[r²SCAN] monoclinic Ti6C5O (C2/m): single-crystal elastic constant C46 = 2.4 GPa
[r²SCAN] orthorhombic ScHf2Pd4Si4 (Immm): Bader volume averaged over Sc sites = 12.0 Å³, Bader volume averaged over Hf sites = 13.4 Å³, Bader volume averaged over Pd sites = 18.4 Å³, Bader volume averaged over Si sites = 16.1 Å³
[r2SCAN+U] tetragonal MnSnO4 (I41md): net magnetic moment μ = 0.00 μB/atom
[r²SCAN] tetragonal Ni2Pt2GeSi (P4mm): average interband contribution to Im(ε) in the 800–2500 nm range = 30
[r²SCAN] triclinic Cs2K2Cd3O5 (P-1): distance to the convex hull = 0.0 meV per atom, atomization energy per atom = 2.99 eV/atom, volumetric mass density = 5.18 g/cm³
[r2SCAN+rVV10] monoclinic C6H16N6O6 (P21/c): hole mass 23° off [101] = 20 m₀, hole mass 25° off [10−1] = 35 m₀
[r2SCAN+rVV10] triclinic C7H3Cl2NO (P-1): calculated E_g^dir = 3.38 eV
[r²SCAN] rhombohedral Y6ReO12 (R-3): site-projected magnetic moment of Re = 0.46 Bohr magnetons
[r²SCAN] tetragonal TiSiSb (P4/nmm): bulk modulus B = 117 GPa
[r2SCAN shifted to the HSE06 gap] rhombohedral LiAg2SbCl6 (R3): static index of refraction (electronic only) = 2.04, high-frequency dielectric constant = 4.18, refractive index at 589 nm = 2.12, long-wavelength birefringence = 0.040, birefringence value (Δn) at λ = 589 nm = 0.046, Abbe number V_d = 17
[r2SCAN+rVV10] C16H16N2O2 (P-1): absolute value of eQV_zz/h at the nitrogen nucleus = 3.08 MHz, frequency of the uppermost N NQR line = 2.61 MHz
[r2SCAN+U+rVV10] cubic Na6FeBr2Cl6 (Fm-3m): shortest Fe–Cl bond length = 2.53 Å, shortest Na–Br bond length = 2.82 Å
[r2SCAN+rVV10] NaSr2BiS4 (Imma): absolute value of eQV_zz/h at the bismuth nucleus = 214 MHz, frequency of the uppermost Bi NQR line = 35.6 MHz
[r²SCAN] monoclinic Pd8SbTe2 (C2/m): number of 5s electrons per tellurium atom in filled states = 1.7, DOS-weighted average of E − E_F over occupied Te 5s states = -12.50 eV, number of 5p electrons per tellurium atom in filled states = 4.0, DOS-weighted average of E − E_F over occupied Te 5p states = -4.88 eV
[r2SCAN+rVV10] monoclinic C3H3O3N2Br (P21/m): V_zz(Br) = 90.5 ×10²¹ V/m², η_Q(Br) = 0.05, absolute value of eQV_zz/h at the bromine nucleus = 675 MHz, frequency of the uppermost Br NQR line = 338 MHz
[r²SCAN] monoclinic Li3Nd2PmSe6 (C2/m): shortest Li–Se bond length = 2.88 Å, shortest Pm–Se bond length = 2.94 Å, shortest Nd–Se bond length = 2.95 Å
[HSE] tetragonal CuFe2InSe4 (I-42m): calculated E_g^dir = 2.08 eV
[r2SCAN+U] orthorhombic U3O8 (Cmmm): effective mass of electrons = 37.00 m₀
[r²SCAN] orthorhombic Ba2Au5Zn5 (Amm2): average interband contribution to Im(ε) in the 800–2500 nm range = 45
[r2SCAN shifted to the HSE06 gap] monoclinic LiNb3O8 (Cm): index of refraction at 589 nm along a principal axis tilted 4° from a = 2.06, n (E ∥ b, λ = 589 nm) = 2.14, RI at 589 nm (close to the ab-plane normal) = 2.27
[r2SCAN+rVV10] RbInS2 (C2/c): single-crystal elastic constant C11 = 43.3 GPa, single-crystal elastic constant C12 = 23.0 GPa, single-crystal elastic constant C13 = 20.7 GPa, single-crystal elastic constant C22 = 43.2 GPa, single-crystal elastic constant C23 = 20.6 GPa, single-crystal elastic constant C33 = 50.3 GPa
[r2SCAN+rVV10] monoclinic CaYAgTe3 (P21/m): distance to the convex hull = 6 meV per atom, atomization energy per atom = 4.23 eV/atom, volumetric mass density = 5.77 g/cm³, formation energy E_f calculated with spin–orbit coupling (SOC) = -1.351 eV/atom
[r2SCAN+rVV10] tetragonal Na2BaTiSe4 (I-42m): ΔE_f = -1.57 eV/atom
[HSE] monoclinic CsHgBr3 (C2/c): calculated bandgap = 2.04 eV; vs experiment: CsHgBr3 (trigonal noncentrosymmetric, P32): band gap 3.0 eV (powder, UV-vis diffuse reflectance)
[r2SCAN+rVV10] Zn2RuCl8 (P-1): effective mass of electrons = 11.00 m₀
[r²SCAN] hexagonal BaPd6Ga4 (P-6m2): R at λ = 450 nm = 51 %, R at λ = 550 nm = 52 %, R at λ = 633 nm = 55 %, R at λ = 650 nm = 56 %
[r²SCAN] tetragonal YMg4Pt2 (P42/mnm): interband contribution to ε_2 at 3 eV = 7.2, interband contribution to ε_2 at 5 eV = 5.0
[r²SCAN] hexagonal Ta2IrAl3 (P63/mmc): calculated bandgap = 0.00 eV
[r²SCAN] orthorhombic Ni3Pt3Ga2 (Pmmm): single-crystal elastic constant C44 = 108 GPa, single-crystal elastic constant C55 = 99.6 GPa, single-crystal elastic constant C66 = 127 GPa
[r²SCAN] hexagonal CeAuSn (P63mc): distance to the convex hull = 0.0 meV per atom, atomization energy per atom = 4.45 eV/atom, volumetric mass density = 9.92 g/cm³, formation energy E_f calculated with spin–orbit coupling (SOC) = -0.912 eV/atom
[r²SCAN] In(SeO3)F (P21/m): number of 5s electrons per indium atom in filled states = 0.5, barycentre of the filled part of the In 5s band referenced to the valence band edge E_v = -5.81 eV, number of 5p electrons per indium atom in filled states = 0.7, barycentre of the filled part of the In 5p band referenced to the valence band edge E_v = -4.18 eV, number of 4p electrons per selenium atom in filled states = 2.1, barycentre of the filled part of the Se 4p band referenced to the valence band edge E_v = -4.77 eV
[r²SCAN] tetragonal CaCu2Al2 (P4/nmm): mean Bader charge on calcium atoms = 1.39 e, mean Bader charge on copper atoms = -1.74 e, mean Bader charge on aluminum atoms = 1.04 e